II-NaFeP2O7: theory against experiment

Néel temperature. In the lab it is 29.2 K (monoclinic, zero applied field, Moessbauer spectroscopy). Calculations give 33 K with r2SCAN+U.

Volume. In the lab it is 11.69 Å³/atom (diffraction) and 11.52 Å³/atom (300 K, diffraction). Calculations give 11.75 Å³/atom with r2SCAN+U.